Relaxed structures from a DFT study of interstitial Pd in GeO2 (P3121)

They can include metastable forms and reference structures, such as a clean host or a free molecule. Learned potentials proposed many of the starting structures, and made any amorphous part.

A periodic cell (Ge24O48Pd, charge -1, atomic moments summing to 0.9 μB), relaxed in r2SCAN with forces of up to 0.17 eV/Å left:
73
Lattice="-4.9875 -8.6387 0 -9.9751 0 0 0 0 -11.3487" pbc="T T T"
Ge -13.555 -6.236 -11.344
Ge -11.087 -2.024 -11.345
Ge -6.105 -1.927 -11.264
Ge -8.558 -6.353 -11.239
O -1.803 -0.489 -10.863
O -9.166 -4.774 -10.76
O -4.249 -4.709 -10.786
O -6.771 -0.377 -10.77
O -13.959 -7.417 -10.11
O -11.305 -3.124 -9.987
O -8.788 -7.468 -9.905
O -6.285 -3.024 -9.9
Ge -7.942 -0.05 -9.469
Ge -10.297 -4.463 -9.427
Ge -5.318 -4.418 -9.401
Ge -2.684 -0.095 -9.379
O -8.889 -1.504 -9.099
O -11.329 -5.814 -9.022
O -6.444 -5.638 -8.885
O -3.792 -1.397 -8.895
O -6.503 -8.388 -8.123
O -12.21 -8.26 -7.951
O -4.298 -4.051 -7.996
O -9.4 -3.999 -7.976
Ge -8.726 -2.423 -7.604
Ge -11.189 -6.811 -7.497
Ge -3.645 -2.5 -7.533
Ge -6.382 -6.698 -7.422
O -8.27 -6.686 -7.231
O -4.617 -6.896 -7.115
O -7.056 -2.687 -7.074
O -1.977 -2.664 -7.021
Pd -9.686 -8.11 -6.33
O -12.124 -5.826 -6.305
O -9.472 -1.645 -6.197
O -4.537 -1.855 -6.129
Ge -3.768 -6.179 -5.766
O -6.544 -5.82 -5.763
Ge -6.238 -2.07 -5.652
Ge -1.152 -1.902 -5.666
Ge -8.294 -6.087 -5.519
O -9.181 -4.599 -5.162
O -1.875 -0.359 -5.199
O -6.635 -0.411 -5.146
O -4.187 -4.613 -5.04
O -13.799 -7.308 -4.367
O -6.416 -3.05 -4.21
O -11.247 -2.919 -4.227
O -8.58 -7.12 -4.048
Ge -12.718 -8.561 -3.813
Ge -10.211 -4.269 -3.769
Ge -7.678 -8.586 -3.676
Ge -5.31 -4.345 -3.724
O -11.225 -5.617 -3.271
O -8.72 -1.296 -3.31
O -3.796 -1.236 -3.207
O -6.378 -5.59 -3.103
O -11.713 -8.203 -2.401
O -9.216 -3.905 -2.355
O -6.547 -8.335 -2.348
O -4.336 -3.882 -2.319
Ge -11.041 -6.666 -1.863
Ge -8.559 -2.341 -1.894
Ge -6.052 -6.729 -1.808
Ge -3.64 -2.351 -1.838
O -4.331 -6.819 -1.488
O -1.964 -2.675 -1.407
O -6.906 -2.584 -1.354
O -9.385 -6.956 -1.341
O -11.873 -5.986 -0.457
O -9.439 -1.679 -0.515
O -4.436 -1.668 -0.418
O -6.864 -6.167 -0.349

A periodic cell (Ge24O48Pd, charge -2), relaxed in r2SCAN with forces of up to 0.31 eV/Å left:
73
Lattice="-4.9875 -8.6387 0 -9.9751 0 0 0 0 -11.3487" pbc="T T T"
Ge -5.649 -1.913 -11.103
O -1.713 -0.341 -11.058
O -9.221 -4.565 -10.887
O -6.599 -0.416 -10.857
O -4.147 -4.724 -10.823
O -13.727 -7.414 -10.064
O -8.68 -7.121 -10.047
O -11.289 -2.913 -10.018
O -6.126 -3.099 -9.852
Ge -2.932 -0.061 -9.795
O -4.252 -1.199 -9.681
Ge -10.283 -4.26 -9.5
Ge -7.716 -0.106 -9.544
Ge -5.106 -4.45 -9.349
O -6.197 -5.808 -9.046
O -11.367 -5.584 -9.048
O -8.665 -1.45 -8.951
O -6.99 -8.476 -8.279
O -11.727 -8.221 -8.135
O -3.982 -4.268 -8.015
O -9.325 -3.979 -8.05
Ge -6.253 -6.973 -7.717
Pd -5.039 -1.006 -7.678
Ge -11.288 -6.583 -7.597
Ge -8.545 -2.485 -7.498
O -4.626 -7.388 -7.141
O -9.637 -6.828 -7.066
Ge -3.717 -2.727 -7.082
O -1.924 -2.837 -6.922
O -7.015 -2.919 -6.827
O -7.072 -6.186 -6.373
O -12.226 -6.064 -6.219
O -9.434 -1.628 -6.226
Ge -3.898 -6.546 -5.755
Ge -8.69 -6.169 -5.735
Ge -11.072 -1.918 -5.678
Ge -5.973 -1.804 -5.692
O -4.809 -5.119 -5.476
O -4.27 -2.757 -5.316
O -1.781 -0.326 -5.311
O -9.214 -4.575 -5.202
O -6.791 -0.251 -5.15
O -8.782 -7.21 -4.312
O -13.907 -7.405 -4.214
O -6.448 -2.771 -4.192
Ge -5.193 -4.041 -4.105
O -11.088 -2.801 -4.143
Ge -7.636 -8.467 -3.847
Ge -12.718 -8.618 -3.709
Ge -10.045 -4.145 -3.688
O -11.13 -5.477 -3.271
O -6.266 -5.289 -3.286
O -3.665 -1.11 -3.244
O -8.681 -1.3 -3.064
O -3.98 -3.939 -2.766
O -6.558 -8.025 -2.538
O -11.676 -8.135 -2.359
O -8.971 -3.911 -2.309
Ge -3.389 -2.429 -2.115
Ge -5.973 -6.433 -2.023
Ge -10.985 -6.593 -1.92
Ge -8.278 -2.373 -1.718
O -9.303 -6.83 -1.459
O -4.329 -6.808 -1.486
O -1.72 -2.673 -1.544
O -6.648 -2.593 -1.159
O -4.146 -1.822 -0.66
O -11.803 -5.964 -0.479
O -6.806 -5.875 -0.549
O -9.272 -1.7 -0.389
Ge -8.481 -6.07 -0.087
Ge -10.994 -1.913 -0.108
Ge -13.485 -6.252 -0.034

A periodic cell (Ge24O48Pd, charge -2), relaxed in r2SCAN with forces of up to 0.20 eV/Å left:
73
Lattice="-4.9875 -8.6387 0 -9.9751 0 0 0 0 -11.3487" pbc="T T T"
Ge -8.656 -6.265 -11.28
Ge -5.995 -2.073 -11.325
Ge -10.758 -1.684 -11.171
O -4.027 -4.073 -11.099
O -2.191 -0.223 -10.958
O -9.281 -4.691 -10.841
O -6.655 -0.527 -10.837
Pd -5.089 -8.244 -10.384
O -6.164 -3.157 -9.954
O -4.307 -6.197 -9.925
O -11.197 -2.89 -9.88
O -9.016 -7.212 -9.827
Ge -7.981 -0.246 -9.642
Ge -5.076 -4.519 -9.546
Ge -8.005 -8.611 -9.434
Ge -10.255 -4.294 -9.413
O -11.381 -5.597 -8.994
O -8.431 -1.871 -8.989
O -3.944 -1.372 -8.928
O -6.482 -5.432 -8.785
O -11.989 -8.297 -8.202
O -4.133 -4.061 -8.081
O -6.952 -8.238 -8.048
O -9.291 -4.189 -7.919
Ge -11.287 -6.787 -7.695
Ge -6.275 -6.668 -7.572
Ge -3.603 -2.474 -7.592
Ge -8.489 -2.677 -7.469
O -9.647 -7.135 -7.082
O -1.922 -2.634 -7.074
O -4.624 -6.992 -7.036
O -6.88 -2.939 -6.798
O -12.048 -6.099 -6.236
O -9.37 -1.81 -6.18
O -4.374 -1.756 -6.161
O -7.101 -6.147 -6.101
Ge -8.793 -6.399 -5.731
Ge -3.724 -6.315 -5.687
Ge -11.049 -1.971 -5.68
Ge -6.024 -1.97 -5.61
O -9.398 -4.815 -5.266
O -6.716 -0.391 -5.231
O -1.655 -0.384 -5.18
O -4.272 -4.734 -5.135
O -13.807 -7.41 -4.29
O -8.846 -7.42 -4.279
O -11.245 -3.006 -4.253
O -6.06 -2.83 -4.078
Ge -7.655 -8.628 -3.781
Ge -10.244 -4.378 -3.79
Ge -7.724 -0.066 -3.811
Ge -5.067 -4.212 -3.641
O -11.299 -5.682 -3.255
O -8.643 -1.476 -3.303
O -6.272 -5.414 -3.179
O -3.579 -1.357 -3.213
O -6.602 -8.125 -2.454
O -9.053 -4.125 -2.524
O -11.721 -8.306 -2.403
O -3.861 -3.908 -2.392
Ge -11.079 -6.763 -1.869
Ge -6.106 -6.557 -1.856
Ge -8.364 -2.602 -1.942
Ge -3.369 -2.317 -1.716
O -4.387 -6.626 -1.459
O -9.401 -6.964 -1.383
O -6.685 -2.846 -1.448
O -1.685 -2.408 -1.243
O -4.422 -1.519 -0.568
O -9.102 -2.079 -0.474
O -11.855 -6.058 -0.448
O -6.963 -6.015 -0.406
Ge -3.579 -5.732 -0.143

A periodic cell (Ge24O48Pd, charge +3, atomic moments summing to 1 μB), relaxed in r2SCAN with forces of up to 0.25 eV/Å left:
73
Lattice="-4.9875 -8.6387 0 -9.9751 0 0 0 0 -11.3487" pbc="T T T"
Ge -8.476 -6.24 -11.346
Ge -1.232 -2.011 -11.287
O -6.852 -0.621 -10.878
O -4.108 -4.755 -10.764
O -9.118 -4.71 -10.765
O -1.629 -0.41 -10.687
Ge -8.569 -0.656 -10.334
O -13.67 -7.525 -10.177
Pd -11.315 -7.438 -10.015
O -8.9 -7.429 -10.05
O -11.336 -3.202 -10.011
O -6.256 -3.141 -9.992
Ge -10.17 -4.368 -9.392
Ge -5.224 -4.444 -9.397
Ge -2.81 -0.053 -9.39
O -6.287 -5.777 -8.993
O -3.806 -1.449 -9.036
O -11.153 -5.795 -8.882
O -9.142 -1.429 -8.925
O -11.38 -8.287 -8.266
O -4.262 -4.022 -7.99
O -6.9 -8.26 -7.949
O -9.283 -3.998 -7.932
Ge -3.645 -2.428 -7.555
Ge -6.18 -6.72 -7.488
Ge -8.689 -2.394 -7.481
Ge -11.038 -6.83 -7.295
O -4.484 -6.937 -7.064
O -1.958 -2.588 -7.081
O -6.978 -2.529 -7.148
O -9.35 -6.851 -6.899
O -4.471 -1.654 -6.205
O -11.981 -5.969 -6.118
O -6.903 -5.881 -6.111
O -9.473 -1.647 -6.105
Ge -3.711 -6.18 -5.673
Ge -6.145 -1.875 -5.726
Ge -1.199 -1.842 -5.67
Ge -8.549 -6.085 -5.522
O -6.799 -0.273 -5.322
O -4.279 -4.592 -5.183
O -1.806 -0.25 -5.223
O -9.218 -4.525 -5.06
O -13.809 -7.228 -4.255
O -6.347 -2.876 -4.281
O -11.368 -2.86 -4.23
O -8.795 -7.167 -4.145
Ge -12.719 -8.539 -3.856
Ge -7.765 -8.552 -3.791
Ge -5.303 -4.217 -3.798
Ge -10.3 -4.15 -3.716
O -6.371 -5.527 -3.284
O -3.826 -1.251 -3.327
O -11.338 -5.475 -3.173
O -8.78 -1.181 -3.216
O -11.6 -8.245 -2.508
O -6.721 -8.25 -2.391
O -4.293 -3.882 -2.371
O -9.346 -3.795 -2.253
Ge -10.944 -6.705 -1.999
Ge -6.105 -6.666 -1.974
Ge -3.562 -2.335 -1.982
Ge -8.514 -2.309 -1.921
O -4.39 -6.904 -1.559
O -1.883 -2.569 -1.454
O -9.304 -6.884 -1.418
O -6.891 -2.676 -1.403
O -4.328 -1.681 -0.496
O -11.816 -6.324 -0.42
O -6.791 -6.079 -0.437
O -9.397 -1.609 -0.351
Ge -3.636 -6.256 -0.14
Ge -5.942 -2.128 -0.024

A periodic cell (Ge24O48Pd, charge +2, atomic moments summing to 1.9 μB), relaxed in r2SCAN:
73
Lattice="-4.9875 -8.6387 0 -9.9751 0 0 0 0 -11.3487" pbc="T T T"
Ge -8.623 -6.251 -11.328
Ge -1.181 -1.942 -11.309
Ge -6.132 -1.911 -11.211
O -9.279 -4.682 -10.868
O -4.311 -4.663 -10.891
O -6.854 -0.353 -10.879
O -1.706 -0.355 -10.802
O -8.81 -7.335 -9.952
O -11.337 -3.05 -9.984
O -13.853 -7.279 -9.945
O -6.339 -2.984 -9.84
Ge -5.295 -4.353 -9.453
Ge -12.815 -8.606 -9.449
Ge -10.279 -4.366 -9.449
Ge -2.776 -0.006 -9.422
O -11.345 -5.676 -8.979
O -6.322 -5.702 -8.982
O -8.834 -1.36 -9.044
O -3.803 -1.368 -8.983
O -11.78 -8.302 -8.056
O -9.288 -3.951 -8.051
O -4.274 -4.009 -8.052
O -6.774 -8.316 -7.991
Ge -11.134 -6.735 -7.58
Ge -6.072 -6.747 -7.585
Ge -8.626 -2.38 -7.612
Ge -3.668 -2.432 -7.583
O -9.427 -6.952 -7.192
O -4.402 -6.982 -7.093
O -1.997 -2.692 -7.055
O -6.97 -2.627 -7.077
O -6.889 -6.093 -6.156
O -4.433 -1.723 -6.161
O -9.472 -1.63 -6.236
O -11.9 -6.046 -6.143
Ge -8.599 -6.24 -5.82
Ge -13.586 -6.271 -5.682
Ge -11.107 -1.978 -5.729
Ge -6.122 -1.927 -5.701
O -9.21 -4.678 -5.288
O -4.24 -4.698 -5.2
O -6.665 -0.32 -5.231
O -1.669 -0.505 -4.833
O -8.93 -7.258 -4.394
O -13.783 -7.348 -4.279
O -6.312 -2.964 -4.279
O -11.084 -2.994 -4.233
Ge -12.631 -8.593 -3.823
Ge -7.986 -8.547 -3.752
Ge -10.141 -4.456 -3.822
Ge -5.274 -4.312 -3.83
O -8.591 -1.409 -3.353
O -11.278 -5.669 -3.287
O -6.347 -5.611 -3.319
O -3.999 -1.252 -3.248
Pd -0.756 -1.265 -2.849
O -11.715 -8.282 -2.359
O -9.105 -4.069 -2.432
O -4.282 -3.942 -2.404
O -6.925 -8.125 -2.344
Ge -11.112 -6.706 -1.854
Ge -6.152 -6.572 -1.864
Ge -8.435 -2.53 -1.938
Ge -3.812 -2.348 -1.863
O -2.073 -2.428 -1.456
O -9.428 -6.933 -1.402
O -4.496 -6.938 -1.412
O -6.849 -2.706 -1.288
O -9.614 -1.665 -0.861
O -11.961 -5.994 -0.487
O -6.958 -5.928 -0.45
O -4.474 -1.663 -0.394
Ge -3.662 -6.235 -0.006

A periodic cell (Ge24O48Pd, charge +2, atomic moments summing to 1.9 μB), relaxed in r2SCAN with forces of up to 0.16 eV/Å left:
73
Lattice="-4.9875 -8.6387 0 -9.9751 0 0 0 0 -11.3487" pbc="T T T"
Ge -13.528 -6.302 -11.305
Ge -1.143 -1.97 -11.336
O -9.258 -4.661 -10.91
O -6.809 -0.466 -10.946
O -1.729 -0.376 -10.864
O -4.102 -4.707 -10.789
O -8.766 -7.18 -9.973
O -13.732 -7.342 -9.885
O -11.355 -3.057 -9.939
O -6.161 -2.971 -9.884
Ge -7.75 -8.539 -9.528
Ge -10.243 -4.349 -9.504
Ge -7.802 -0.143 -9.539
Ge -5.128 -4.311 -9.423
O -3.93 -1.146 -9.058
O -8.858 -1.428 -8.975
O -6.184 -5.6 -8.895
O -11.332 -5.607 -8.731
O -11.674 -8.514 -8.163
O -6.809 -8.245 -8.065
O -9.354 -3.988 -8.01
O -4.061 -3.791 -8.031
Ge -11.041 -7.015 -7.594
Ge -8.623 -2.442 -7.553
Ge -3.763 -2.066 -7.6
Ge -6.151 -6.71 -7.531
O -9.393 -7.105 -7.055
O -6.957 -2.703 -7.056
O -2.042 -2.281 -7.071
O -4.507 -7.083 -7.015
Pd -12.053 -4.362 -7.035
O -12.003 -6.303 -6.225
O -6.989 -5.969 -6.163
O -9.409 -1.722 -6.136
O -4.551 -1.559 -6.14
Ge -8.643 -6.279 -5.659
Ge -13.698 -6.471 -5.575
Ge -6.201 -1.957 -5.641
Ge -1.093 -1.773 -5.593
O -9.464 -4.761 -5.292
O -4.182 -4.805 -5.2
O -6.874 -0.405 -5.173
O -1.698 -0.225 -5.089
O -11.4 -3.064 -4.423
O -6.262 -3.039 -4.261
O -8.83 -7.278 -4.225
O -13.847 -7.416 -4.126
Ge -5.202 -4.363 -3.794
Ge -10.328 -4.342 -3.791
Ge -7.765 -8.574 -3.695
Ge -7.768 -0.09 -3.677
O -11.371 -5.665 -3.275
O -6.221 -5.713 -3.321
O -3.758 -1.345 -3.326
O -8.808 -1.425 -3.223
O -11.668 -8.332 -2.358
O -9.268 -4.021 -2.425
O -4.193 -3.986 -2.403
O -6.758 -8.257 -2.29
Ge -11.081 -6.737 -1.89
Ge -6.048 -6.703 -1.867
Ge -3.587 -2.406 -1.923
Ge -8.613 -2.494 -1.828
O -9.382 -6.934 -1.462
O -4.386 -6.97 -1.357
O -6.942 -2.786 -1.36
O -1.91 -2.633 -1.431
O -6.879 -5.956 -0.492
O -4.421 -1.721 -0.527
O -11.837 -6.112 -0.415
O -9.422 -1.795 -0.422
Ge -8.567 -6.203 -0.086
Ge -6.079 -2.01 -0.026

A periodic cell (Ge24O48Pd, charge +1, atomic moments summing to 1 μB), relaxed in r2SCAN with forces of up to 0.10 eV/Å left:
73
Lattice="-4.9875 -8.6387 0 -9.9751 0 0 0 0 -11.3487" pbc="T T T"
Ge -8.63 -6.262 -11.339
Ge -3.645 -6.219 -11.33
Ge -6.065 -1.91 -11.336
O -9.246 -4.683 -10.863
O -4.295 -4.659 -10.857
O -6.714 -0.333 -10.889
O -1.795 -0.335 -10.883
O -11.308 -2.947 -9.968
O -13.767 -7.296 -9.942
O -8.859 -7.322 -9.942
O -6.312 -2.95 -9.932
Ge -10.27 -4.277 -9.486
Ge -7.736 0.001 -9.487
Ge -2.827 -0.027 -9.485
Ge -5.301 -4.307 -9.45
O -11.354 -5.583 -8.994
O -6.362 -5.646 -9.022
O -3.849 -1.369 -8.986
O -8.769 -1.327 -8.982
O -11.672 -8.277 -8.103
O -6.819 -8.296 -8.071
O -9.286 -3.946 -8.059
O -4.293 -3.979 -8.034
Ge -11.08 -6.686 -7.666
Ge -6.171 -6.725 -7.643
Ge -8.603 -2.396 -7.591
Ge -3.64 -2.41 -7.573
O -4.489 -6.975 -7.173
O -9.392 -6.817 -7.134
O -6.943 -2.709 -7.094
O -1.966 -2.664 -7.091
O -12.004 -6.151 -6.204
O -6.884 -5.997 -6.197
O -9.42 -1.699 -6.188
O -4.471 -1.71 -6.168
Ge -3.751 -6.3 -5.739
Ge -8.55 -6.159 -5.692
Ge -6.128 -2.051 -5.682
Ge -11.093 -1.952 -5.719
O -4.25 -4.713 -5.188
O -6.842 -0.502 -5.178
O -1.737 -0.379 -5.232
O -9.113 -4.585 -5.122
Pd -10.756 -7.21 -4.759
O -13.896 -7.376 -4.339
O -8.61 -7.263 -4.25
O -11.277 -2.983 -4.287
O -6.302 -3.043 -4.244
Ge -5.239 -4.357 -3.758
Ge -7.866 -0.038 -3.77
Ge -2.666 -0.048 -3.779
Ge -10.159 -4.215 -3.734
O -6.28 -5.687 -3.285
O -11.165 -5.626 -3.283
O -8.842 -1.394 -3.265
O -3.793 -1.314 -3.306
O -6.668 -8.328 -2.366
O -11.853 -8.233 -2.361
O -4.201 -3.967 -2.386
O -9.222 -3.939 -2.281
Ge -6.109 -6.732 -1.872
Ge -3.594 -2.387 -1.904
Ge -11.142 -6.699 -1.828
Ge -8.577 -2.367 -1.809
O -9.471 -6.979 -1.379
O -4.431 -6.932 -1.391
O -6.89 -2.592 -1.395
O -1.907 -2.597 -1.441
O -6.963 -6.037 -0.496
O -11.956 -5.919 -0.49
O -4.394 -1.693 -0.49
O -9.412 -1.641 -0.44
Ge -1.129 -1.89 -0.019

A periodic cell (Ge24O48Pd), relaxed in r2SCAN with forces of up to 0.14 eV/Å left:
73
Lattice="-4.9875 -8.6387 0 -9.9751 0 0 0 0 -11.3487" pbc="T T T"
Ge -1.266 -1.979 -11.289
Ge -6.101 -1.74 -11.25
O -4.188 -4.66 -10.891
O -9.505 -4.579 -10.887
O -1.925 -0.412 -10.9
O -6.799 -0.203 -10.816
O -13.847 -7.253 -9.921
O -8.704 -7.047 -9.932
O -11.432 -2.949 -9.83
O -6.161 -2.781 -9.829
Ge -7.77 -8.466 -9.48
Ge -5.204 -4.236 -9.487
Ge -12.795 -8.557 -9.378
Ge -10.366 -4.291 -9.392
O -8.778 -1.323 -8.962
O -11.356 -5.645 -8.864
O -6.282 -5.503 -8.923
O -3.858 -1.103 -8.885
O -6.64 -8.181 -8.144
O -4.156 -3.869 -8.117
O -11.769 -8.255 -7.977
O -9.268 -3.942 -8.044
Ge -6.061 -6.624 -7.575
Ge -8.592 -2.391 -7.562
Ge -3.597 -2.286 -7.597
Ge -11.073 -6.709 -7.492
O -4.389 -6.865 -7.062
O -6.925 -2.638 -7.063
O -1.927 -2.588 -7.114
O -9.394 -6.97 -7.036
O -9.395 -1.692 -6.151
O -11.852 -6.023 -6.061
O -6.9 -6.001 -6.147
O -4.427 -1.742 -6.131
Ge -6.102 -1.968 -5.651
Ge -11.079 -1.927 -5.708
Ge -8.564 -6.271 -5.638
Ge -13.542 -6.238 -5.63
O -1.795 -0.369 -5.28
O -9.203 -4.704 -5.15
O -4.172 -4.667 -5.11
O -6.675 -0.387 -5.131
O -6.349 -3.066 -4.277
O -11.262 -2.964 -4.285
O -13.718 -7.321 -4.25
O -8.744 -7.326 -4.229
Ge -5.3 -4.39 -3.786
Ge -10.236 -4.302 -3.777
Ge -2.734 -0.061 -3.82
Ge -12.614 -8.584 -3.711
O -6.204 -5.851 -3.363
O -3.784 -1.39 -3.329
O -11.262 -5.612 -3.213
O -8.714 -1.236 -3.212
O -6.571 -8.479 -2.495
O -9.229 -3.873 -2.386
O -11.542 -8.243 -2.349
O -4.494 -3.917 -2.271
Ge -5.902 -6.941 -1.972
Ge -3.684 -2.391 -1.883
Ge -10.967 -6.654 -1.804
Ge -8.717 -2.297 -1.823
O -4.194 -6.999 -1.504
O -9.279 -6.812 -1.358
O -2.051 -2.743 -1.337
O -7.059 -2.564 -1.185
Pd -6.702 -4.607 -0.729
O -9.587 -1.629 -0.458
O -4.487 -1.559 -0.543
O -6.611 -6.611 -0.361
O -11.851 -6.021 -0.41
Ge -13.544 -6.26 -0.01
Ge -8.447 -5.969 -0.005

A periodic cell (Ge24O48Pd, charge -1, atomic moments summing to 0.9 μB), relaxed in r2SCAN with forces of up to 0.42 eV/Å left:
73
Lattice="-4.9875 -8.6387 0 -9.9751 0 0 0 0 -11.3487" pbc="T T T"
Ge -8.643 -6.318 -11.257
Ge -1.274 -2.046 -11.331
Ge -6.2 -1.919 -11.313
O -4.342 -4.692 -10.867
O -1.85 -0.458 -10.859
O -9.25 -4.747 -10.763
O -6.868 -0.363 -10.838
O -13.969 -7.355 -10.05
O -11.431 -3.177 -9.984
O -8.781 -7.373 -9.856
O -6.321 -2.959 -9.889
Ge -7.968 -0.039 -9.472
Ge -10.384 -4.489 -9.414
Ge -5.342 -4.354 -9.449
Ge -2.703 -0.036 -9.366
O -8.961 -1.463 -9.093
O -11.299 -5.909 -8.973
O -3.717 -1.46 -9.033
O -6.431 -5.593 -8.878
O -6.493 -8.292 -8.141
O -4.293 -4.051 -8.055
O -12.124 -8.369 -7.982
O -9.462 -3.993 -7.984
Ge -3.662 -2.489 -7.61
Ge -8.771 -2.421 -7.624
Ge -10.936 -7.048 -7.544
Ge -6.229 -6.628 -7.443
O -7.119 -2.712 -7.073
O -4.532 -6.855 -7.026
O -2.031 -2.693 -7.015
Pd -9.079 -8.225 -6.689
O -7.85 -6.521 -6.677
O -4.631 -1.724 -6.318
O -11.824 -6.132 -6.237
O -9.527 -1.652 -6.213
Ge -13.481 -6.212 -5.726
Ge -6.291 -1.98 -5.705
Ge -1.184 -1.964 -5.658
O -6.16 -5.222 -5.56
O -6.834 -0.396 -5.184
O -1.931 -0.424 -5.199
Ge -7.749 -5.799 -5.009
O -3.775 -4.611 -5.009
O -8.973 -4.529 -4.948
O -13.831 -7.302 -4.33
O -11.257 -2.998 -4.24
O -6.212 -2.909 -4.228
O -8.523 -7.118 -4.064
Ge -5.265 -4.413 -4.04
Ge -12.819 -8.627 -3.782
Ge -10.227 -4.325 -3.722
Ge -2.745 -0.009 -3.67
O -11.221 -5.714 -3.316
O -8.842 -1.343 -3.266
O -3.864 -1.284 -3.26
O -6.453 -5.572 -3.198
O -4.433 -3.994 -2.459
O -11.791 -8.274 -2.382
O -6.6 -8.334 -2.357
O -9.379 -3.948 -2.222
Ge -11.123 -6.727 -1.871
Ge -6.149 -6.7 -1.853
Ge -3.777 -2.47 -1.931
Ge -8.708 -2.37 -1.828
O -4.444 -6.849 -1.483
O -2.101 -2.692 -1.409
O -9.48 -7.017 -1.305
O -7.051 -2.64 -1.328
O -11.967 -5.989 -0.503
O -9.588 -1.694 -0.47
O -4.552 -1.716 -0.527
O -6.969 -6.095 -0.42
Ge -3.666 -6.239 -0.02

A periodic cell (Ge54O108Pd, charge -1, atomic moments summing to 0.9 μB), relaxed in r2SCAN:
163
Lattice="7.4813 -4.3193 -11.3487 0 8.6387 -11.3487 7.4813 4.3193 11.3487" pbc="T T T"
O 7.943 5.943 -18.419
O 8.704 2.733 -17.09
Ge 6.944 2.666 -16.798
O 5.947 4.08 -16.478
O 8.667 5.627 -15.645
O 6.407 1.522 -15.529
Ge 4.769 4.3 -15.171
Ge 7.268 0.045 -15.09
Ge 9.753 4.347 -15.103
O 6.098 7.309 -14.666
O 11.162 7.295 -14.599
O 8.639 3.101 -14.517
O 8.378 0.348 -13.757
O 5.666 4.69 -13.698
O 10.661 4.72 -13.631
Ge 6.323 6.26 -13.259
Ge 8.877 1.952 -13.204
Ge 11.341 6.267 -13.168
O 5.533 1.623 -12.758
O 3.042 6.075 -12.818
O 8.02 6.088 -12.843
O 8 2.558 -11.803
O 5.527 6.937 -11.834
O 10.477 6.979 -11.8
Ge 3.84 6.711 -11.377
Ge 8.792 6.692 -11.371
Ge 6.32 2.329 -11.339
Ge 11.343 2.426 -11.285
O 8.186 -0.386 -10.87
O 5.683 3.899 -10.879
O 10.682 3.962 -10.753
O 8.142 8.242 -10.849
O 13.201 8.196 -10.774
O 3.245 8.278 -10.841
O 8.451 5.543 -10.083
O 6.087 1.251 -9.96
O 3.603 5.594 -10.038
O 8.688 -2.986 -9.947
O 11.159 1.313 -9.92
O 13.71 5.543 -9.914
Ge 7.149 -0.065 -9.475
Ge 4.652 4.297 -9.498
Ge 9.503 4.275 -9.456
Ge 12.093 8.467 -9.408
Ge 2.213 8.611 -9.441
Ge 7.135 8.607 -9.446
O 8.522 2.842 -9.078
O 6.125 -1.419 -9.021
O 3.639 2.933 -9.031
O 11.135 7.085 -8.951
O 1.149 7.32 -8.962
O 6.035 7.335 -8.939
O 0.979 4.612 -8.109
O 5.646 4.671 -8.095
O 8.161 8.988 -8.061
O 8.124 0.291 -8.045
O 3.194 8.993 -8.018
O 13.033 8.984 -8.001
O 10.233 4.645 -7.93
Ge 6.272 -2.439 -7.586
Ge 3.824 1.92 -7.602
Ge 8.75 1.885 -7.613
Ge 11.388 5.985 -7.48
Ge 6.221 6.247 -7.545
Ge 1.233 6.307 -7.485
O 3.027 6.108 -7.217
O 14.306 6.54 -7.184
O 10.419 1.609 -7.105
O 5.492 1.703 -7.09
O 7.901 6.021 -7.11
Pd 13.27 4.729 -6.828
O 12.901 2.557 -6.279
O 5.483 -1.657 -6.207
O 10.458 -1.67 -6.2
O 3 2.625 -6.202
O 7.979 2.604 -6.193
O 10.453 6.974 -6.249
O 5.434 6.88 -6.113
Ge 8.807 6.71 -5.759
Ge 8.792 -1.958 -5.705
Ge 3.824 -1.942 -5.698
Ge 11.224 2.313 -5.711
Ge 1.345 2.363 -5.681
Ge 6.305 2.398 -5.684
Ge 3.705 6.739 -5.718
O 0.597 3.908 -5.258
O 3.195 -0.386 -5.166
O 8.159 -0.393 -5.209
O 10.689 3.897 -5.192
O 5.692 3.969 -5.195
O 8.105 8.253 -5.229
O 3.461 8.351 -5.014
O 6.12 1.326 -4.292
O 11.114 1.288 -4.285
O 3.521 5.609 -4.343
O 8.622 5.652 -4.332
O 11.155 9.894 -4.343
O 1.184 1.361 -4.239
O 6.167 10.013 -4.218
Ge 2.199 0 -3.762
Ge 7.156 -0.008 -3.808
Ge 12.181 -0.018 -3.783
Ge 9.651 4.326 -3.825
Ge 4.639 4.358 -3.828
Ge 7.168 8.624 -3.79
O 11.252 7.241 -3.387
O 3.658 2.975 -3.335
O 8.622 2.988 -3.315
O 8.616 11.643 -3.288
O 13.647 3.084 -3.247
O 6.098 7.343 -3.242
O 3.215 0.372 -2.368
O 8.182 0.361 -2.417
O 13.225 0.389 -2.423
O 5.628 4.717 -2.406
O 10.679 4.67 -2.43
O 8.238 8.981 -2.421
Ge 11.362 6.218 -1.953
Ge 3.858 1.948 -1.916
Ge 8.837 1.92 -1.926
Ge 13.832 1.952 -1.894
Ge 6.304 6.252 -1.874
Ge 8.826 10.556 -1.907
O 0.542 1.7 -1.41
O 5.528 1.682 -1.426
O 10.508 1.658 -1.44
O 7.982 5.963 -1.422
O 3.067 6.068 -1.362
O 5.526 10.321 -1.335
O 10.509 6.926 -0.58
O 8.028 2.595 -0.506
O 12.987 2.559 -0.474
O 3.038 2.651 -0.514
O 8.035 11.231 -0.482
O 5.536 6.941 -0.438
Ge 8.85 6.665 -0.051
Ge 11.32 2.264 0.014
Ge 1.375 2.377 -0.004
Ge 6.355 2.36 -0.02
Ge 6.383 10.967 0.075
O 5.707 3.932 0.446
O 10.712 3.846 0.496
O 8.231 8.226 0.453
O 11.072 1.169 1.368
O 6.137 1.334 1.399
O 8.69 5.609 1.358
Ge 4.69 4.261 1.848
Ge 9.698 4.266 1.873
Ge 7.325 8.578 1.939
O 3.647 2.939 2.35
O 6.294 7.179 2.334
O 8.604 2.981 2.373
O 5.706 4.567 3.27
O 10.687 4.656 3.287
Ge 6.36 6.12 3.737
Ge 3.832 1.922 3.786
Ge 8.794 1.915 3.769
O 10.474 1.721 4.241
O 5.496 1.665 4.296
O 7.993 5.886 4.33
O 7.99 2.617 5.177
Ge 6.326 2.37 5.686
O 5.677 3.945 6.139
